First-principles data

ordered Sn₀.₅Ge₀.₅Se in P2₁/c; r²SCAN+rVV10; mean spacing of the layers 5.643 Å
V₂CS in R-3m; DFT-r2SCAN; density of states within about 0.4 eV of the Fermi level 0.664 states/eV per atom
(001) BeP₂ surface in P4₁2₁2, d_slab = 4.2 Å; HSEsol; calculated band gap 2.07 eV
TaScBa₂O₆ in P4/mmm, neutral O vacancy defect (VO) (next to 2 Ta), periodic cell with 40 atoms; HISS; calculated widest gap near the Fermi level 3.087 eV; calculated gap between filled and empty levels 2.082 eV; vs experiment: undoped TaScBa2O6 (Fm-3m): band gap = 4.66 eV (powder, diffuse reflectance)
Ni₂Fe₃Mn in C2/m; DFT-PBEsol (remark: doubtful); shortest distance between two atoms 2.429 Å
Al₂S₃ in Cmc2₁; r²SCAN+D3(BJ); bulk modulus 46 GPa
(0001) Pt surface in P6₃/mmc, d_slab = 11.5 Å; DFT-HSE06 (remark: doubtful: it includes the strain energy of another functional's geometry); surface energy 1.44 J/m2; vs experiment: Pt (Fm-3m): mean surface energy = 2.28 J/m² (at the melting point)
Pt₃Co₂ in Fmmm; EAM (force field); volume 13.3 Å³/atom
C15 LaRh2 in Fd-3m, Fe substituting for Rh, 1 in 16; r²SCAN+rVV10 (remark: doubtful); density of states within about 0.4 eV of the Fermi level 0.580 states/eV per atom
Ni3Cu in C2/m, (010) surface, 7.4 Å film; DFT-r2SCAN; work function 4.25 eV
Al₂Rh₃W, (101) thin film, ~11 Å thick ({301} of the parent tetragonal lattice); DFT-r2SCAN; work function 3.99 eV
(11-20) MoZr₂HfC₄ surface in R3m, d_slab = 6.5 Å; r²SCAN+SOC; work function 3.24 eV
Ti₅NbO₁₂ in C2/m, neutral O vacancy defect (VO) (site 4 of 5), pure-element reservoirs, 36-atom supercell; DFT-HSE06 (remark: doubtful: it includes the strain energy of another functional's geometry); formation energy 5.44 eV
GaIn₆ in C2/m, neutral Ga vacancy defect (VGa), in the indium-rich limit, using a cell of 28 atoms; DFT-PBEsol (remark: doubtful); formation energy 0.45 eV
Zn₂Cu₂MgSr in P-3m1; SevenNet-0 (machine-learned potential); shear modulus (Hill average) 15.93 GPa; Young's modulus (Hill average) 43.00 GPa; elastic constant C11 84.28 GPa; elastic constant C12 46.66 GPa; elastic constant C13 28.55 GPa; elastic constant C33 63.42 GPa
AlCo₃Nb₂ in P6₃/mmc; r²SCAN+rVV10; volume 12.9 Å³/atom